At the rev-vdW-DF2 level, an ultrathin sheet of AgP2BiSe6 (R-3) (2L) shows a CBM effective mass of 0.19 m₀.
According to PET-MAD-S 1.6 (machine-learned potential), ordered HgS0.4Se0.6 (Cm) has a Debye temperature from elastic constants of 143.8 K.
At the r²SCAN level, the (110) ordered Sr0.5Ca0.5Ag surface (P4/mmm) (slab thickness = 5.3 Å) shows an avg. NN distance r_NN of 3.013 angstrom, a distance between the top and bottom atomic planes of the slab of 3.044 angstrom and a shortest interatomic distance d_min of 2.945 angstrom.
According to r²SCAN-L, the (110) B2 CaPd surface (slab thickness = 14.7 Å) (remark: doubtful: it includes the strain energy of another functional's geometry) has a surface energy σ of 0.7 J m⁻².
At the PET-OMAD-S (machine-learned potential) level, a neutral Ga vacancy (site 3 of 6) in Ga4AsSb3 (Cm) (32-atom cell, from the pure elements) shows a defect formation enthalpy ΔH_f of 2.0 eV.
At the vdW-DF-cx level, Ba2C2Cl (C2/c) shows an E_form of -1.0 eV/atom.
According to r²SCAN, neutral He at an interstitial site (He_i) in CaNi2RuO6 (R3) (40-atom supercell, elemental reference states) (remark: doubtful) has a defect formation enthalpy ΔH_f of 1.1 eV.
According to PBEsol, Sc substituting for Y in Y3Rh2NiIn3 (P31m) (1 in 9) has a substitution energy of 0.2 eV.
At the r²SCAN level, MgZrNi2Bi2 (I-42d) (remark: doubtful: the gap is so narrow that the bands may be inverted) shows a directional harmonic mean hole mass ⟨1/m_h*⟩⁻¹ of 0.216 m₀.
At the HSE06 level, the (110) Y2Cu2Ga surface (Cmmm) (slab thickness = 11.6 Å) shows a vacuum work function of 3.0 eV.
At the r²SCAN+D3(BJ) level, a neutral vacancy on the Se sublattice (V_Se) (site 1 of 5) in ordered In0.5Ga0.5S0.375Se0.625 (P3m1) (supercell of 48 atoms) shows a mean radial displacement of the defect's first coordination shell (positive outward) of -0.357 angstrom and a maximum atomic displacement in the host lattice of 0.363 angstrom.
At the optB88-vdW level, a neutral vacancy on the I sublattice (V_I) (1-fold site) in MnI4 (P-1) (in the manganese-rich limit, using a cell of 30 atoms) (remark: doubtful: it includes the strain energy of another functional's geometry) shows a defect formation enthalpy ΔH_f of 0.4 eV.
According to v2-sregTM, TiPdGe (P-62m) has a density of electronic states g(E) within roughly 0.4 eV on either side of the Fermi level of 0.622 states/eV per atom.
At the N12-SX level, ordered Hg0.5Zn0.5Se0.5Te0.5 (R3m) shows a calculated largest E_g near the Fermi energy of 0.548 eV and a calculated energy separation between the highest filled and lowest empty states of 0.548 eV.
According to r²SCAN+rVV10, P substituting for As (P_As) in Sc2CoAs (Amm2) (1 out of 6) has a density of electronic states g(E) within roughly 0.4 eV on either side of the Fermi level of 0.672 states/eV per atom.
At the sX-LDA level, Ca4Zn2N2BiSb (I4/mmm) shows a calculated E_gap of 0.0 eV.
According to HSE06, ordered GaTe0.375Se0.625 (P3m1) has a calculated largest E_g near the Fermi energy of 1.231 eV and a calculated energy separation between the highest filled and lowest empty states of 1.231 eV.
At the r²SCAN level, Sc2MnNi2 (C2/m) shows an a-axis lattice constant of 6.595 angstrom, a lattice parameter b of 7.560 angstrom and a unit-cell parameter c of 4.129 angstrom.
At the r²SCAN level, a neutral vacancy on the Ni sublattice (V_Ni) (next to 8 Al, 1 Co and 5 Ni) in Ru2CoNi3Al6 (P4mm) (supercell of 48 atoms) shows a mean radial displacement of the defect's first coordination shell (positive outward) of -0.021 angstrom and a maximum atomic displacement in the host lattice of 0.073 angstrom.
According to GAM, the (001) NaTlO2 surface (I4_1/amd) (slab thickness = 9.4 Å) (remark: doubtful: it includes the strain energy of another functional's geometry) has a surface energy σ of 0.7 J m⁻².
According to PBEsol, a neutral In antisite on the Sc site (In_Sc) (site 3 of 3) in Sc3InGa2N6 (Amm2) (24-atom supercell, elemental reference states) has a defect formation enthalpy ΔH_f of 4.4 eV.
According to PET-OMat-S (machine-learned potential), CrRh2Pt3 (Cm) has a volume of 14 Å3/atom.
At the HSE06 level, a (001) slab of ZrS2 (thickness ≈ 13 Å, Te substituted for the outermost S) (remark: doubtful: the k-points may have missed a band edge, or a crossing of bands) shows an E_vac − E_CBM of 5.0 eV.
At the r²SCAN+D3(BJ)-ATM+SOC level, Zr4VCN4 (P1) shows a density of electronic states g(E) within roughly 0.4 eV on either side of the Fermi level of 0.388 states/eV per atom.
According to r²SCAN, a neutral vacancy on the Ga sublattice (V_Ga) (12-fold site) in IrGa2 (P-62m) (supercell of 27 atoms) has a mean radial displacement of the defect's first coordination shell (positive outward) of -0.063 angstrom and a maximum atomic displacement in the host lattice of 0.185 angstrom.
According to PBEsol, the (100) Cu2HfS3 surface (P2_1/m) (slab thickness = 18.1 Å) has an ionization energy of 4.9 eV.
According to PBEsol, ordered Sn0.25Si0.75Se2 (C2) has a bulk modulus B_0 of 20 GPa.
Experimentally, SnO2 (Pbcn) has a band gap of 3.74 eV (film, optical transmission). According to r²SCAN, Ag substituting for Sn (Ag_Sn) in columbite-type SnO2 (1 out of 8) (remark: doubtful) has a calculated largest E_g near the Fermi energy of 0.603 eV.
At the r²SCAN level, BaSr3Pd2Ag6Ga8 (Fmm2) shows a calculated E_gap of 0.0 eV.
According to HSE06, neutral C at an interstitial site (C_i) in AuAl7 (Fm-3m) (supercell of 64 atoms) has a density of electronic states g(E) within roughly 0.4 eV on either side of the Fermi level of 0.302 states/eV per atom.
According to r²SCAN, the (10-10) BaTiBi3 surface (P6_3/mmc) (slab thickness = 6.5 Å) has a surface energy σ of 0.3 J m⁻².
According to OFR2, a neutral Cu vacancy in Pt2CuAl2 (P4/mbm) (30-atom cell, from the pure elements) (remark: doubtful: it includes the strain energy of another functional's geometry) has a defect formation enthalpy ΔH_f of 0.3 eV.